Calculated properties

With HSE06 hybrid DFT, we obtain for Al₂SiO₅ in Cmcm (cell parameters taken from Al₂TiO₅) a theoretical band gap of 6.41 eV. Experiment gives unstrained Al2SiO5 (Pnma) a band gap of 9.1 eV (single crystal, XPS valence edge plus core-level electron energy loss onset).
Calculations on spinel Ga₂ZnO₄ (ε_[110] = +1.5%, uniaxial) with HSE06 hybrid DFT yield a theoretical smallest direct gap of 4.482 eV, an energy relative to the unstrained cell of 1.720 meV/atom and a uniaxial stress, positive in tension of 3.534 GPa.
Calculations on HfTe₂ in P6₃mc (1.5 GPa) with r2SCAN+D3(BJ) yield a density of states within about 0.2 eV of the Fermi level of 0.222 states/eV per atom.
With DFT (PBEsol), we obtain for AuNbTa₂ in P4/mmm a volume of 17.4 Å³/atom.